Q: What does r2SCAN+rVV10 give for wolframite-type NiMoO4 (space group P2/c) (uniaxial [100] strain of -2.4%) (remark: not the ground state)?
A: The largest local spin magnetic moment μ_spin is 1.663 Bohr magnetons.
Experiment gives unstrained NiMoO4 (C2/m) an ordered moment of 1.62 μB (for Ni, 1.5 K, neutron powder diffraction).

Task: estimate the DFT (PBEsol) result for BaPbSO6 (space group P312).
Answer: lowest zone-center optical phonon frequency (negative if imaginary) 69.47 1/cm, mean clamped-ion dielectric constant 4.355, polarization-averaged long-wavelength refractive index 2.087 and extraordinary minus ordinary refractive index -0.386

Task: estimate the hybrid DFT (HSE06) result for Sr3BeN2O (space group P4/mmm).
Answer: calculated VBM–CBM gap 2.05 eV

Task: estimate the DFT (r2SCAN) result for KNa2P (space group Pmmn) (-0.75% biaxial strain in the (001) plane).
Answer: total energy per atom referenced to zero strain 0.332 meV atom⁻¹ and mean in-plane stress (negative in compression) -0.255 GPa

Task: estimate the DFT (PBEsol) result for Na2Ge2O5 (space group C2/m).
Answer: elastic Debye temperature θD 366.1 K

Q: What does EAM (force field) give for Au3Ag (space group Pmm2) (at 4.5 GPa)?
A: The lowest zone-center optical phonon frequency (negative if imaginary) is 56.76 1/cm.

Task: estimate the DFT (PBEsol) result for ZnSc2HfO6 (space group R-3).
Answer: cell volume per atom 12.0 Å³ per atom

Task: estimate the optB86b-vdW result for ScSbCo2O6 (space group R3) (remark: not the ground state; doubtful: the gap is so narrow that the bands may be crossed or inverted).
Answer: calculated VBM–CBM gap 0.11 eV